DFT results

GaB3N2Sb2 [R3m] by rev-vdW-DF2 -> calculated density 5.576 g/cm3, average nearest-neighbor distance 1.821 Å, lattice parameter along the a axis 3.426 Å, c-axis lattice parameter 32.85 Å, mean radius of the first coordination shell around the antimony site 2.198 Å
Ru2NiAl [Fm-3m], at 6 GPa by DFT (PBEsol) (remark: without LO-TO splitting) -> highest optical phonon frequency at Γ 364 cm^-1
PbSnSbBi [R3m], at 1.5 GPa by PET-OMat-S (machine-learned potential) -> cell volume per atom 31 Å³ per atom
6H-ZnS [P63mc] by SevenNet-l3i5+D3(BJ) (machine-learned potential) -> lowest q = 0 optical phonon frequency ν_opt (minus sign if imaginary) 40.17 cm^-1
Na2MnCl4 [Pbam], no spin by DFT (PBE) -> lattice parameter along the a axis 6.751 Å, cell parameter along the b axis 11.86 Å, c-axis lattice parameter 3.677 Å, calculated density 2.738 g/cm3, average nearest-neighbor distance 2.483 Å; vs experiment: Na2MnCl4 (Pbam): a = 6.93, b = 11.86, c = 3.86 Å (diffraction, on the paper's own axes); Na2MnCl4 (Sr2PbO4 type, Pbam): density = 2.53 g/cm³ (single crystal, flotation in toluene)
TaZrV2Si4 [Pmm2] by DFT (PBEsol) -> cell volume per atom 15 Å³ per atom
SiO2 [C2/c], -1.6% biaxial strain in the (010) plane by AM05 -> cell volume per atom 15 Å³ per atom; vs experiment: unstrained SiO2 (C2/c): volume = 17.22 Å³/atom (diffraction)
SnSi5C6 [P3m1], +2.25% biaxial strain in the (0001) plane by HSE03 -> computed lowest direct bandgap 3.217 eV
GaPO4 [Pnma] by DFT (r2SCAN) -> electron effective mass m* 0.43 m0
Hg2AsCl [R3m] by PBE+D3(BJ) -> heat of formation -0.1 eV per atom
NiMo [P2/m], on the lattice of NiFe by DFT (PBE) -> DOS near EF (about ±0.2 eV) 0.740 states/eV per atom
Cu [Fm-3m] by DFT (r2SCAN) -> DOS near EF (about ±0.2 eV) 0.282 states/eV per atom, average Fermi velocity 11.53 10⁵ m/s, arithmetic mean of the Voigt and Reuss shear moduli 57.40 GPa, modulus of elasticity (Hill average) 154.2 GPa, elastic constant C11 201.3 GPa, elastic constant C12 145.0 GPa; vs experiment: shear modulus = 45 GPa (fcc), Young's modulus = 130 GPa (fcc, 298 K), C11 = 169 GPa, C12 = 121.4 GPa (fcc)
Li2VSe2 [P-4m2], +6.75% shear strain between [001] and [100] by DFT (PBEsol) -> DOS near EF (about ±0.2 eV) 0.457 states/eV per atom, electron spin polarization in an energy window around EF 94.11 %, maximum local spin moment 2.481 μ_B, strain energy Es 1.923 meV/atom, shearing stress (τ) 0.446 GPa
Na4MgTe2Cl2 [I4/mmm] by DFT (PBEsol) -> computed bandgap energy 0.7 eV
beta-Sn3N4 by DFT (PBEsol) -> cell volume per atom 17 Å³ per atom
GdYbAl2O6 [P-3m1], at 10 GPa by DFT (PBEsol) (remark: 4f moments left out) -> hole effective mass mh* harmonically averaged over directions 1.245 m0, maximum local spin moment 6.761 μ_B